β-Si3N4, P = 10 GPa
functional: PBEsol
lowest optical phonon at the zone centre (negative if imaginary): 165.3 cm⁻¹
mean electronic relative permittivity: 4.257
measured: Si3N4 (P63/m) at ambient pressure: electronic permittivity 4

Cl2 K1 Rb1 (space group No. 123)
functional: r²SCAN
lowest optical phonon at the zone centre (negative if imaginary): 46.93 cm⁻¹
mean electronic relative permittivity: 2.242
long-wavelength refractive index (mean over directions): 1.497
birefringence (extraordinary less ordinary index): 0.000

hcp Zr
functional: LDA
lowest optical phonon at the zone centre (negative if imaginary): 56.17 cm⁻¹

Co1 Fe1 Sn2 (space group No. 191)
functional: MACE-MPA-0 (machine-learned potential)
lowest optical phonon at the zone centre (negative if imaginary): 63.78 cm⁻¹

Co9 Fe2 Mn1 (space group No. 123)
functional: MACE-MPA-0 (machine-learned potential)
lowest optical phonon at the zone centre (negative if imaginary): 100.4 cm⁻¹

Cr1 Mo1 N2 (space group No. 156)
functional: PET-OMat-S (machine-learned potential)
lowest optical phonon at the zone centre (negative if imaginary): 118.9 cm⁻¹

ZrMoS4 (space group P-6m2)
functional: PBE+D3(BJ)
lowest optical phonon at the zone centre (negative if imaginary): 26.53 cm⁻¹

Al4 In4 N1 P7 (space group No. 8)
functional: SevenNet-0 (machine-learned potential)
lowest optical phonon at the zone centre (negative if imaginary): 47.11 cm⁻¹

Ag2 Si2 Sr1 (space group No. 139), biaxially strained by -2% in the (001) plane
functional: PET-OMAD-S (machine-learned potential)
lowest optical phonon at the zone centre (negative if imaginary): 99.66 cm⁻¹

cubic SrTiO3 (space group Pm-3m)
functional: vdW-DF-C09
lowest optical phonon at the zone centre (negative if imaginary): -28.85 cm⁻¹

A15 V3Au
functional: PBE
lowest optical phonon at the zone centre (negative if imaginary): 81.85 cm⁻¹

C5 W3 Zr3 (space group No. 8)
functional: MACE-MPA-0 (machine-learned potential)
lowest optical phonon at the zone centre (negative if imaginary): 108.0 cm⁻¹

O3 Sc1 Y1 (space group No. 156), constrained to the InScO3 lattice
functional: PBEsol
lowest optical phonon at the zone centre (negative if imaginary): 154.0 cm⁻¹
mean electronic relative permittivity: 4.800

Pd3 Ti1 (space group No. 221), constrained to the TiRh3 lattice
functional: PBE
lowest optical phonon at the zone centre (negative if imaginary): 150.7 cm⁻¹

Hf1 N2 W1 (space group No. 187), uniaxial strain ε = -0.8% along [0001]
functional: PBE
lowest optical phonon at the zone centre (negative if imaginary): 89.55 cm⁻¹

Pt2 Si1 V1 (space group No. 11)
functional: PET-OMat-S (machine-learned potential)
lowest optical phonon at the zone centre (negative if imaginary): 66.14 cm⁻¹